ThCr2Si2-type LuIr2Si2 (I4/mmm): calculated and measured properties

Lattice constant c
- calculated, PBEsol: 9.807 Å
- experiment: 9.807 Å (powder X-ray diffraction of crushed crystals)

Lattice constant a
- calculated, PBEsol: 4.022 Å
- experiment: 4.031 Å (powder X-ray diffraction of crushed crystals)